MACE-MPA-0 (machine-learned potential) predicts that Ba2Sc2AsP (Imma) has a volume of 33.2 Å³ per atom.
r²SCAN+D3(BJ) predicts that BaSiF6 (Fm-3m) (+3% biaxial strain in the (001) plane) has a volume of 20.6 Å³ per atom. Measurements on unstrained BaSiF6 (R-3m) find a volume of 13.08 Å³/atom (diffraction).
DFT-PBEsol predicts that CuNiSn4 (R-3m) has a volume of 20.7 Å³ per atom.
v2-sregTM predicts that PdAgAl2 (P4/mmm) has a calculated band gap of 0.00 eV.
DFT-PBEsol predicts that CdZn2HgSeTe3 (Cm) ((001)-plane biaxial strain: -1%) has an energy relative to the unstrained cell of 0.970 meV/atom and a mean in-plane stress, positive in tension of -0.532 GPa.
hybrid DFT (HSE06) gives AgCu5 (P4/mmm) (under 5 GPa) a lowest optical phonon at the zone centre (negative if imaginary) of 78.77 cm⁻¹.
r²SCAN+SOC gives Pt3Au6ZnHg2 (Cmm2) ((100)-plane biaxial strain: -1%) a density of states within about 0.4 eV of the Fermi level of 0.312 states/eV per atom.
SCAN+rVV10 gives GeSi7 (Cmm2) (constrained to the SnSi7 lattice) a calculated smallest direct gap of 0.515 eV.
DFT-PBEsol gives Y2Ag2ZnHgGa4 (C222) a density of 8.188 g/cm³, a mean distance to the nearest neighbour of 2.615 Å, a lattice constant a of 5.939 Å, a lattice constant b of 10.85 Å, a lattice constant c of 5.906 Å and a mean distance from the Y site to its 16 nearest neighbours of 3.309 Å.
DFT (r2SCAN) predicts that Ca2Br3F (Pn-3m) has a mean electronic relative permittivity of 3.084, a long-wavelength refractive index (mean over directions) of 1.756 and a birefringence (extraordinary less ordinary index) of 0.000.
PBEsol+D3(BJ) predicts that NaAgS (F-43m) (remark: without LO-TO splitting) has a highest zone-center phonon frequency of 274 cm⁻¹.
DFT (r2SCAN) predicts that Hf2ZrGeO8 (C222) has a static dielectric constant of 13.4.
PET-MAD-S 1.6 (machine-learned potential) gives Ti4Ta4CrMo (P-1) ((001)-plane biaxial strain: -1.2%) a lowest optical phonon at the zone centre (negative if imaginary) of 83.60 cm⁻¹.
DFT (r2SCAN) predicts that BaSr2Au3O6 (C2/m) has a density of states within about 0.4 eV of the Fermi level of 1.125 states/eV per atom, a highest zone-centre vibration of the computed cell of 676.6 cm⁻¹ and an energy of mixing from BaAuO2 and SrAuO2 in the R-3m structure of 2.221 meV/atom.
hybrid DFT (HSE06) predicts that Ni2GaSb (P-6m2) (remark: without LO-TO splitting) has a highest zone-center phonon frequency of 295 cm⁻¹.
DFT (r2SCAN) predicts that Mg2Zn2S3Se (Pm) (-1.6% uniaxial strain parallel to [010]) (remark: without LO-TO splitting) has a highest zone-center phonon frequency of 355 cm⁻¹.